Simulation summary

Calculations on InGaSTe [Pm, #6] (+2.4% biaxial strain in the (001) plane) with AM05 yield a hole mass (harmonic mean over directions) of 1.049 m_e. With PBEsol+D3(BJ), we obtain for Ga$_2$BP$_3$ [Imm2, #44] (+3% biaxial strain in the (001) plane) a mean electron mass of 0.33 m_e. Calculations on InGaPAs [R3m, #160] (+0.5% biaxial strain in the (0001) plane) with DFT (PBEsol) (remark: without LO-TO splitting) yield a top optical phonon of 314 cm-1. Calculations on ZrMoN$_2$ [R$\bar{3}$m, #166] with DFT (PBE) yield a density of states within about 0.2 eV of the Fermi level of 0.550 states/eV per atom and a mean Fermi velocity of 4.741 10⁵ m/s. Calculations on SiSbAsO$_7$ [P6$_3$, #173] with rev-vdW-DF2 yield a mean electron mass of 0.49 m_e. With PBE+U, we obtain for InFe$_2$GaO$_6$ [P$\bar{3}$m1, #164] (spins alternating (0001) planes) a largest spin moment on one atom of 4.190 μB. With DFT (PBE), we obtain for BaTiO3 [Amm2] (-1.5% biaxial strain in the (010) plane) a lattice constant a of 3.922 Å, a lattice constant b of 5.845 Å, a lattice constant c of 5.771 Å, a density of 5.853 g/cm³, a mean distance to the nearest neighbour of 2.061 Å and a shortest distance from Ba to its first shell of neighbours of 2.755 Å. In the lab, BaTiO3 (Amm2) shows a = 3.99, b = 5.669, c = 5.682 Å (diffraction, on the paper's own axes). In the lab, unstrained BaTiO3 (P4mm) shows a density of 6.02 g/cm³ (300 K). With DFT (PBEsol), we obtain for ScGaAl$_2$N$_4$ [Pm, #6] a mean electron mass of 0.31 m_e.